Calculated properties

Compound	Space group	System	experiment	Theory	Remark	Result
MnGaS2I	P2/m	on the lattice of MnGaSe2I	-	r2SCAN	-	maximum atom-resolved spin moment 4.403 μB
TaSbO5	No. 107	-	-	PBEsol+U	doubtful	reciprocal of the direction-averaged inverse hole effective mass 1.488 m_0
In3GaAlSb5	No. 8	+0.5% uniaxial deformation along [100]	-	PET-MAD-S 1.6+D3(BJ) (machine-learned potential)	-	volume 32 Å³ per atom
B2 MnZn	-	-0.8% (001) biaxial strain	-	PBE	-	density ρ 7.235 g/cc; average nearest-neighbour interatomic distance 2.618 angstrom; shortest Zn–neighbor distance in the first coordination shell 2.618 angstrom; largest Zn–ligand distance in the first coordination shell 2.618 angstrom; out-of-plane strain normal to (001) 1.646 %
cotunnite-type barium hydride	-	-	volume 18.54 Å³/atom (diffraction)	PBEsol	-	volume 18 Å³ per atom
HfZrSi2O8	No. 119	-	-	PET-MAD-S 1.6 (machine-learned potential)	-	volume 11 Å³ per atom
Li8CoO6	P63cm	-	-	PBE	doubtful	net magnetic moment μ 0.3 μB per atom
Sr2ZrTiO6	I4/m	+1.5% biaxial strain in the (110) plane	-	PBEsol	doubtful: the result may have an error that comes from the set-up or the analysis	electron effective mass m* 0.79 m_0
LiTaS3	Amm2	-	-	LDA	-	formation energy per atom -1.0 eV per atom
NaLiPNbS6	R3	-	-	PBE	-	formation energy per atom -0.6 eV per atom
Sc2Sb2S3Te3	No. 8	-	-	PET-OMat-S (machine-learned potential)	-	lowest Γ-point phonon frequency excluding acoustic modes (imaginary reported as negative) 41.37 cm-1
Ge2Si	No. 139	-	-	LDA	-	formation energy per atom 0.4 eV per atom
ReMoWS9	No. 156	-	-	r2SCAN	-	density ρ 3.866 g/cc; average nearest-neighbour interatomic distance 2.152 angstrom; unit-cell edge length a 6.572 angstrom; length of lattice vector c 8.664 angstrom; average S-site bond length (2 nearest neighbors) 2.454 angstrom
Mg3Zn4S2Se5	No. 160	+1.12% [1-100]/[0001] shear strain	-	PET-OMAD-S (machine-learned potential)	-	energy difference ΔE with respect to the unstrained lattice 0.161 meV/atom; stress in shear 0.195 GPa
Ba2Au3Sb3O8	No. 155	-	-	PW91	-	volume 17 Å³ per atom
In2AlAsSb2	Imm2	at 3 GPa	-	r2SCAN	-	unit-cell edge length a 4.340 angstrom; b lattice parameter 13.12 angstrom; length of lattice vector c 6.144 angstrom; density ρ 5.459 g/cc; average nearest-neighbour interatomic distance 2.577 angstrom; shortest Al–neighbor distance in the first coordination shell 2.494 angstrom
CuAlCr4S8	No. 216	under 3 GPa	-	TASK	-	net magnetic moment μ 0.9 μB per atom
Li2NaAs	No. 225	-	-	PBE	-	elastic tensor component C44 27.67 GPa; Voigt-Reuss-Hill Poisson ratio ν_VRH 0.212; aggregate compressional wave velocity V_P 4.885 km/s; speed of sound (shear waves, polycrystal) 2.952 km/s; elastic Debye temperature θ_D 379.7 K
germanium monosulfide	-	ultrathin sheet	-	PBEsol	doubtful: it relaxed to a cell whose proportions differ from the given one's by over 8%	E_vac − E_VBM 4.5 eV
GaAlWO6	No. 113	-	-	LDA	-	calculated lowest direct bandgap 1.211 eV
PbSi2N4	No. 122	-	-	PBEsol	doubtful	reciprocal of the direction-averaged inverse hole effective mass 2.226 m_0
vanadium monoselenide	No. 225	-	-	WC	not the ground state	compression modulus 81 GPa
HfSnS4	No. 10	-	-	HSE06	doubtful: the step to a band edge, which was taken from another method's bands, may not hold here	calculated lowest direct bandgap 1.476 eV
ordered VGe0.25Sn0.75	No. 8	-	-	PBEsol	-	volume 19 Å³ per atom
Ru5GeSi2	No. 10	-3% (100) biaxial strain	-	PBE	-	energy difference ΔE with respect to the unstrained lattice 26.83 meV/atom; average in-plane stress (tensile positive) -9.891 GPa
Ta2Nb2ZrWN6	No. 174	-	-	PET-OMat-S (machine-learned potential)	-	volume 12 Å³ per atom
Ge2CO2	-	ultrathin sheet, strained +3% along both in-plane axes	-	PBEsol	-	average nearest-neighbour interatomic distance 1.853 angstrom; thickness t measured between outermost atomic centres 4.008 angstrom; shortest C–neighbor distance in the first coordination shell 1.948 angstrom; largest C–ligand distance in the first coordination shell 1.948 angstrom
TaNb3As2N2	Cm	-	-	PBEsol	-	density of states within about 0.2 eV of the Fermi energy 0.201 states/eV per atom
TiTaMo2	No. 123	-	-	PBE	-	ρ × λ (directional average) 5.017 10⁻¹⁶ Ω m²; ab-plane ρ × λ 4.958 10⁻¹⁶ Ω m²; bulk resistivity × MFP, c direction 5.140 10⁻¹⁶ Ω m²; Voigt-Reuss-Hill Poisson ratio ν_VRH 0.417; aggregate compressional wave velocity V_P 4.770 km/s; speed of sound (shear waves, polycrystal) 1.804 km/s
Pt2Ni2SiGe3	Pm	-	-	PBEsol	-	density of states within about 0.2 eV of the Fermi energy 0.281 states/eV per atom
ordered Mg0.75Hg0.25Se	No. 6	-	-	PET-OMat-S+D3(BJ) (machine-learned potential)	-	G_VRH 14.19 GPa; VRH-averaged elastic modulus E 38.82 GPa
Pt3PdGe4	Pm	-1% uniaxial strain along [010]	-	r2SCAN	-	calculated band-gap energy 0.0 eV